At the PBEsol level, Lu₄PN₃ (space group Pm3̄m) (remark: doubtful) shows a lowest optical phonon at the zone centre (negative if imaginary) of -35.26 cm⁻¹.
At the PBE level, Ba₃GeO₅ (space group I4/mcm) (+0.5% (001) biaxial strain) shows a volume of 18.0 Å³/atom.
At the PBEsol level, wurtzite GaN (+0.8% (112̄0) biaxial strain) shows a theoretical band gap of 1.74 eV. In the lab, unstrained GaN (P63mc) shows a band gap of 3.34 eV.
At the PBE0+D3(BJ) level, TaVO₅ (space group Pmn2₁) shows a theoretical smallest direct gap of 4.122 eV.
At the PBE level, ZnSnN₂ (space group R3m) shows a volume of 14.3 Å³/atom.
At the LDA level, ordered Ta₀.₅Nb₀.₅Co₃ (space group P4/mmm) shows a formation energy of -0.31 eV/atom.
At the LDA level, yavapaiite-type BaMoP₂O₈ (-1% (001) biaxial strain) shows a largest spin moment on one atom of 1.553 μB. In experiments on BaMoP2O8 (C2/m), the ordered moment is 1.42 μB (for Mo, with a calculated covalent form factor, at 1.5 K, by neutron diffraction, on a powder).
At the PBEsol level, NaYPd₁₀ (space group P6/mmm) shows a volume of 17.2 Å³/atom.